Calculated properties

Ti2CaSrO6 in Fm-3m was studied in PW91, where its formation energy equals -3.39 eV per atom.
AlSc4N5 in C2/m was studied in SevenNet-l3i5+D3(BJ) (machine-learned potential), where its shear modulus (Hill average) equals 138.7 GPa, its Young's modulus (Hill average) equals 341.9 GPa, its Poisson's ratio (Hill average) equals 0.232, its longitudinal speed of sound in a polycrystal equals 9.615 km/s, its transverse speed of sound in a polycrystal equals 5.679 km/s and its elastic Debye temperature equals 850.4 K.
Ti3NbO8 in C2/m (+2.4% uniaxial strain along [100]) was studied in PBE, where its lattice constant a equals 9.639 Å, its lattice constant b equals 5.962 Å, its lattice constant c equals 4.640 Å, its density equals 4.540 g/cm³, its mean distance to the nearest neighbour equals 1.983 Å and its shortest distance from Nb to its first shell of neighbours equals 2.001 Å.
Within LDA, SnCu6Ge in Pmm2 is found to have a density of states within about 0.2 eV of the Fermi level of 0.267 states/eV per atom.
When AlNi (Pm-3m) is measured, the formation enthalpy is -132.6 kJ/mol (solution calorimetry). Within LDA, B2 AlNi (remark: doubtful: it includes the strain energy of another functional's geometry) is found to have a formation energy of -0.67 eV per atom.
NbO2 in I41/a was studied in HSE03, where its calculated smallest direct gap equals 1.183 eV.
Ni3PdCo2 in P3m1 was studied in EAM (force field), where its shear modulus (Hill average) equals 64.08 GPa, its Young's modulus (Hill average) equals 170.8 GPa, its elastic constant C11 equals 276.7 GPa, its elastic constant C12 equals 126.6 GPa, its elastic constant C13 equals 106.7 GPa and its elastic constant C33 equals 298.6 GPa.
Within HSE06@PBE, Ga4Se3S in P3m1 (+3.6% shear strain between [11-20] and [0001]) is found to have a calculated band gap of 1.63 eV.
Experiment gives Al0.25Ga0.75N (alloy) an optical gap of 4.2 eV (film, nanostructure, 10 K, approximate absorption edge, waveguide layer in GaN quantum dot heterostructure, photoluminescence excitation). Within rev-vdW-DF2, AlGa3N4 in P3m1 (-0.75% uniaxial strain along [0001]) is found to have a calculated band gap of 2.16 eV.
Within HSE06@PBE, Al2SbP in R3m (Pm order with 50% unlike pairs) is found to have a calculated band gap of 1.06 eV.
In the lab, unstrained Ge2SSe (alloy, Pnma) shows a band gap of 1.38 eV (polarised absorption and photoreflectance). Ge2SSe in Pmn21 (+2.4% biaxial strain in the (010) plane) was studied in HSE06@PBE, where its calculated band gap equals 1.73 eV.
Within revTPSS, NiCu2Al in P2/m is found to have a density of states within about 0.2 eV of the Fermi level of 0.439 states/eV per atom and a mean Fermi velocity of 5.469 10⁵ m/s.
InGaLi2O4 in C2/m was studied in PET-OMat-S (machine-learned potential) (remark: without LO-TO splitting), where its highest zone-center phonon frequency equals 538 cm⁻¹.
Cs2RbAsBr6 in Fm-3m (+1.5% biaxial strain in the (001) plane, other dimensions held) was studied in PBEsol, where its mean electron effective mass equals 0.47 electron masses.
Within HSE06@PBE, NbTaLi2O6 in R-3 (-1.5% biaxial strain in the (0001) plane) is found to have a calculated smallest direct gap of 5.009 eV.
Within rev-vdW-DF2, hexagonal GeSb4Te7 (+6.75% shear strain between [11-20] and [0001]) is found to have an energy relative to the unstrained cell of 13.50 meV/atom and a shear stress of 1.766 GPa.
Within LAK, Cd2SSe in R-3m is found to have a calculated smallest direct gap of 0.702 eV.
Within PBE, Al2GaInO6 in R3 (-1.6% biaxial strain in the (0001) plane) is found to have an energy relative to the unstrained cell of 7.772 meV/atom and a mean in-plane stress, positive in tension of -7.496 GPa.
Within AM05, GeSi3 in P-4m2 is found to have a calculated band gap of 0.31 eV.
Ba2GaTaN4 in P4mm was studied in r2SCAN+rVV10, where its calculated smallest direct gap equals 1.067 eV.
Zr5SiN8 in F-43m was studied in PBEsol, where its elastic constant C44 equals 83.38 GPa, its Poisson's ratio (Hill average) equals 0.325, its longitudinal speed of sound in a polycrystal equals 7.768 km/s, its transverse speed of sound in a polycrystal equals 3.954 km/s and its elastic Debye temperature equals 567.9 K.
Li2Br3 in R-3c (at 6 GPa) was studied in r2SCAN+D4, where its density of states within about 0.2 eV of the Fermi level equals 0.864 states/eV per atom.
Within r2SCAN, Hf2SrBaO6 in P4/mmm (+6.75% shear strain between [001] and [110]) is found to have a mean distance to the nearest neighbour of 2.219 Å, a shortest distance from O to its first shell of neighbours of 2.042 Å and a longest distance from O to its first shell of neighbours of 2.095 Å.
In experiments on Au (Fm-3m), the bulk modulus is 173.2 GPa (fcc, 293 K). Au was studied in EAM (force field), where its bulk modulus equals 167 GPa.
Within PBEsol, AlCuCo in P3m1 (on the lattice of CoAgAl) is found to have a density of states within about 0.2 eV of the Fermi level of 0.944 states/eV per atom, a mean Fermi velocity of 2.385 10⁵ m/s, a spin polarisation near the Fermi level of -54.39 % and a largest spin moment on one atom of 1.322 μB.
Zn3Cd2SeTe4 in Imm2 was studied in Stillinger-Weber (force field), where its shear modulus (Hill average) equals 21.83 GPa and its Young's modulus (Hill average) equals 57.27 GPa.
Within PBEsol, NiAgW2 in Pmmm is found to have a volume of 14.5 Å³ per atom.
Al6NiCu2Ru3 in Cmmm was studied in PET-OMat-S (machine-learned potential), where its shear modulus (Hill average) equals 91.13 GPa, its Young's modulus (Hill average) equals 229.4 GPa, its Poisson's ratio (Hill average) equals 0.259, its longitudinal speed of sound in a polycrystal equals 6.416 km/s, its transverse speed of sound in a polycrystal equals 3.659 km/s and its elastic Debye temperature equals 511.9 K.
Zr2SrBaO6 in Imm2 (-1% biaxial strain in the (010) plane) was studied in PBEsol, where its mean electron effective mass equals 0.68 electron masses.
Within PBE, Al3InSb4 in Amm2 is found to have a longest distance from Sb to its first shell of neighbours of 2.830 Å.
delta′-Ti2N in I41/amd was studied in PBE, where its density of states within about 0.2 eV of the Fermi level equals 0.442 states/eV per atom.
Within PBE, Cd2MgZnS2Se2 in Fmm2 (-1.6% uniaxial strain along [010]) is found to have a volume of 25.4 Å³ per atom.